Compound & Space group & System & measured & Theory & Remark & Result \\
\hline
tetragonal Ir7Ag & P4/mmm & - & - & PET-OMat-S (machine-learned potential) & - & frequency of the lowest Γ-point optical mode (negative values denote imaginary frequencies) 49.46 1/cm \\
tetragonal Al2AuLiS4 & I-4 & - & - & r²SCAN+D3(BJ) & without LO-TO splitting & ω_max(Γ) 457 1/cm \\
Zr4Mo4Al3Ga & Amm2 & +2.4% biaxial strain in the (001) plane & - & GGA-PBEsol & - & N(E) within ~0.4 eV of E_F 0.550 states/eV per atom; mean in-plane stress σ_∥ (positive = tensile) 6.801 GPa \\
orthorhombic Ta2ZrC & Cmmm & -1% biaxial strain in the (001) plane & - & r²SCAN & without LO-TO splitting & ω_max(Γ) 737 1/cm \\
orthorhombic ZnPdZr4 & Cmmm & - & - & SevenNet-l3i5 (machine-learned potential) & - & G_Hill 24.38 GPa; VRH Young's modulus 67.81 GPa; Hill-averaged Poisson ratio 0.391; longitudinal sound speed in the polycrystalline material 4.330 km/s; speed of sound (shear waves, polycrystal) 1.835 km/s; elastic Debye temperature θ_D 225.6 K \\
MoSSe & Cm & +0.75% biaxial strain in the (100) plane & - & rVV10 & - & volume 20.1 Å³ per atom \\
monoclinic VCsSe2 & C2/c & - & - & PBEsol+SOC & - & N(E) within ~0.2 eV of E_F 0.636 states/eV per atom; max. atomic spin moment m_s 0.718 μB; highest atom-resolved orbital moment m_L in absolute value 0.004 μB \\
cubic ordered BaSi0.5Ge0.5O3 & Fm-3m & - & - & GGA-PBEsol & - & E_form -2.45 eV/atom \\
monoclinic Au2SiSe3 & Cc & - & - & OFR2 & - & theoretical direct band gap 1.292 eV \\
SrCd2F6 & P-31m & - & - & HSE & - & volume 16.8 Å³ per atom \\
tetragonal CdCuAgGeS4 & I-4 & - & - & PET-MAD-S 1.6 (machine-learned potential) & - & frequency of the lowest Γ-point optical mode (negative values denote imaginary frequencies) 43.26 1/cm \\
WIr4Al3 & P4/mmm & on the lattice of WCu4Al3 & - & GGA-PBEsol & - & e-ph resistivity at 300 K (I ∥ ab) 5.754 μΩ cm; c-axis electron-phonon resistivity at 300 K 5.934 μΩ cm; λ_ep 0.247; electron mean free path at 300 K 29.48 nm \\
tetragonal Sn2Ru2LaCa & P4mm & +4.5% biaxial strain in the (001) plane, other dimensions held & - & r²SCAN & - & average nearest-neighbor distance 2.879 Å; shortest Ru nearest-neighbour distance 2.752 Å; maximum first-shell Ru–neighbour separation r_max 2.757 Å \\
Mg3Ir2RhGa3 & P-62m & - & - & vdW-DF-cx & - & volume 15.7 Å³ per atom \\
Al2CO & P-4m2 & - & - & GGA-PBEsol & - & elastic Debye temperature θ_D 812.6 K \\
hexagonal SnAu & P6/mmm & - & SnAu (P63/mmc): volume = 22.35 Å³/atom (diffraction) & vdW-DF2 & - & volume 29.1 Å³ per atom \\
orthorhombic AgCs2As & Cmcm & +1.5% biaxial strain in the (001) plane & - & r²SCAN+D4 & - & ε(0) 11.5 \\
rhombohedral CaGeIn4O8 & R3m & - & - & GGA-PBEsol & - & c33 143.8 GPa; c44 26.51 GPa; Hill-averaged Poisson ratio 0.349; longitudinal sound speed in the polycrystalline material 5.156 km/s; speed of sound (shear waves, polycrystal) 2.481 km/s; elastic Debye temperature θ_D 346.3 K \\
cubic RhAsSe & P213 & -1.5% biaxial strain in the (111) plane & - & PET-OMAD-S (machine-learned potential) & - & elastic strain energy 5.782 meV per atom; mean in-plane stress σ_∥ (positive = tensile) -3.672 GPa \\
rhombohedral ordered Cd0.4Mg0.6S0.4Te0.6 & R3m & +2% biaxial strain in the (0001) plane & - & r²SCAN & without LO-TO splitting & ω_max(Γ) 305 1/cm \\
trigonal AuSbAs & P3m1 & - & - & PET-OMAD-S (machine-learned potential) & - & K_0 89 GPa \\
monoclinic ordered Mg0.25Zn0.75S0.25Te0.75 & Pm & - & - & GW (G0W0 from r²SCAN) & - & theoretical E_gap 1.74 eV \\
MoRhP & P-62m & - & - & HSE & doubtful: it includes the strain energy of another functional's geometry & E_form -0.75 eV/atom \\
Mg6TlGaN & F-43m & - & - & r²SCAN & - & E_form -0.28 eV/atom \\
cubic PdRuZr2 & Fm-3m & - & - & GGA-PBEsol & - & N(E) within ~0.2 eV of E_F 0.826 states/eV per atom; Fermi-surface average of v_F 4.588 10⁵ m/s; G_Hill 34.08 GPa; VRH Young's modulus 95.99 GPa; c11 197.8 GPa; c12 163.0 GPa \\
orthorhombic ordered BaSe0.25Te0.75 & Cmmm & -1.6% biaxial strain in the (001) plane & - & HSE & - & theoretical E_gap 2.34 eV \\
cubic InVF3 & Pm-3m & -1% biaxial strain in the (111) plane & - & HSE & - & net spin moment 0.00 Bohr magnetons per atom \\
Nb4S3Se5 & P3m1 & +2.4% uniaxial strain along [1-100], other dimensions held & - & r²SCAN+D3(BJ) & - & N(E) within ~0.4 eV of E_F 0.711 states/eV per atom; elastic strain energy 6.077 meV per atom; uniaxial stress σ (positive in tension) 3.654 GPa \\
orthorhombic dicadmium stannate & - & - & - & B1WC & - & theoretical E_gap 1.86 eV \\
ScBiSb2Se2Te4 & Pm & +1.5% biaxial strain in the (010) plane, other dimensions held & - & rVV10 & - & frequency of the lowest Γ-point optical mode (negative values denote imaginary frequencies) 36.03 1/cm \\
tetragonal CuNb5 & P4/mmm & - & - & r²SCAN & - & frequency of the lowest Γ-point optical mode (negative values denote imaginary frequencies) 77.67 1/cm \\
monoclinic InZnCuSe3 & Cm & - & - & r²SCAN & doubtful; without LO-TO splitting & ω_max(Γ) 227 1/cm \\